Calculated properties

CsLi3Ta4Se12 in Im-3
functional: TPSSh
calculated smallest direct gap: 0.207 eV

KLaZrSnO6 in I-4, under biaxial strain of -2% in the (110) plane
functional: HSE06@PBE
calculated smallest direct gap: 6.332 eV

Zn3STe2 in Imm2
functional: r2SCAN0
calculated smallest direct gap: 3.099 eV

CaIn2Te4 in I422, -1.5% biaxial strain in the (001) plane
functional: HSEsol
calculated smallest direct gap: 1.586 eV

cubic KCdF3, at the lattice parameters of RbCdF3
functional: HSE
calculated smallest direct gap: 6.718 eV
median energy of the optical transitions: 16.09 eV

Na2Ta2Se3S in P3m1
functional: HSE
calculated smallest direct gap: 1.532 eV

delafossite CuScO2 in R-3m
functional: CAM-B3LYP
calculated smallest direct gap: 6.986 eV
measured: optical gap 3.88 eV (3-layer polytype, powder, UV-vis absorption spectra)

KBeP in P63/mmc
functional: r²SCAN
calculated smallest direct gap: 1.619 eV

Si2PN3 in P21, on the lattice of Ge2PN3
functional: HSE
calculated smallest direct gap: 3.072 eV
median energy of the optical transitions: 6.850 eV

AgHgPS4 in I-4, at the lattice parameters of NaHgPS4
functional: AM05
calculated smallest direct gap: 1.349 eV
measured: unstrained AgHgPS4 (Pc): band gap 2.63 eV (optical band gap)

SrCaY4O8 in Amm2
functional: HSE
calculated smallest direct gap: 4.783 eV

MgPb4S3Se2 in I4/mmm
functional: HISS+SOC
calculated smallest direct gap: 0.996 eV